Computed values

AlSn2TaO6 in R3 by a calculation of effective masses (r²SCAN on HSE06's structure, without spin-orbit coupling) -> m_h* along the lightest direction 0.43 m_e, effective hole mass m_h* along the direction of largest mass 0.81 m_e, splitting between the top two valence bands at the VBM 1.90 eV, minimum energy separation to the next conduction band for states near the CBM 0.14 eV, minimum splitting between the top two valence bands near the VBM 1.80 eV, absolute CBM offset between spin channels 0.00 eV
Cs₂K₂ZnP₂ in R3̄m by r²SCAN+rVV10 -> theoretical Kane energy parameter of the lowest vertical band-to-band transition 0.00 eV, theoretical absorption onset offset E_onset − E_g 0.82 eV
AuCl in I41/amd by r²SCAN, averaged at 300 K -> ⟨m_h*⟩ 0.60 m_e
AlTeBr₇ in P2₁3 by r²SCAN+D4 -> volume 38 A^3/atom
TaRu3B in Pm-3m by r2SCAN meta-GGA -> magnetic moment 0.0 μB/atom
Ni₂P₃S in P1̄ by r2SCAN meta-GGA -> volume 15 A^3/atom
Ag₃TeI in R3 by r²SCAN+rVV10 -> magnetic moment 0.0 μB/atom
PbPoF₆ in R3̄ by HSE06 hybrid DFT -> theoretical energy band gap 4.7 eV
La₄Hf₃O₁₂ in R3̄ by r2SCAN meta-GGA -> crystallographic density D_x 8.21 g/cm^3, ΔE vs. competing phases 37 meV per atom, cohesion energy 7.42 eV per atom
CdAsP in I212121 by HSE06 hybrid DFT -> magnetic moment 0.0 μB/atom
La2ZnSnO6 in R-3 by DD-r²SCANH with spin-orbit coupling -> energy by which the lowest direct gap exceeds the band gap with the DD-r2SCANH functional 0.00 eV
YbZnGe in P6₃mc by r2SCAN meta-GGA -> crystallographic density D_x 8.66 g/cm^3, ΔE vs. competing phases -42 meV per atom, cohesion energy 3.11 eV per atom, density of states at the Fermi level 0.29 per eV per atom
Ag2AuI3 in C2 by HSE06 hybrid DFT -> theoretical energy band gap 2.9 eV
MgCdS₂ in P3m1 by an optimally tuned hybrid (PBE-based) -> tuned SR EXX fraction 31.4 %, Wannier function spread (tuning orbital) 2.58 Å²
table salt in F4̄3m by r²SCAN+rVV10, for one domain at 0 K -> absolute c-axis piezoelectric strain coefficient d_33 0.0 pC/N
RbLaO₂ in R3̄m by r2SCAN meta-GGA (remark: without LO-TO splitting) -> ω_max(Γ) 418 cm⁻¹
CaMn₂N₂ in P3̄m1 by HSE06 hybrid DFT -> theoretical minimum direct energy gap 1.37 eV
Pb₂RhF₇ in P2₁/c by r2SCAN meta-GGA -> heat of formation -2.3 eV per atom
cubic rhenium(VI) oxide by r2SCAN meta-GGA -> volume 13 A^3/atom [measured: volume 13.02 Å³/atom (diffraction)]
CsTlI₃ in R3̄ by r²SCAN+rVV10 -> electron band mass 0.26 m_e
La3YC6 in R3c by r2SCAN meta-GGA -> crystallographic density D_x 5.84 g/cm^3, ΔE vs. competing phases 38 meV per atom, density of states at the Fermi level 0.22 per eV per atom
L12 LaPd₃ in Pm3̄m by r2SCAN meta-GGA -> r2SCAN resistivity of a square wire of width 8 nm at 300 K 17.8 μΩ cm
Cu₂WTe₄ in I4̄2m by r²SCAN+rVV10 -> theoretical Kane energy parameter of the lowest vertical band-to-band transition 0.50 eV
LaPtSi₃ in I4mm by r²SCAN+rVV10 -> crystallographic density D_x 7.62 g/cm^3, ΔE vs. competing phases -9 meV per atom, cohesion energy 5.85 eV per atom, density of states at the Fermi level 0.25 per eV per atom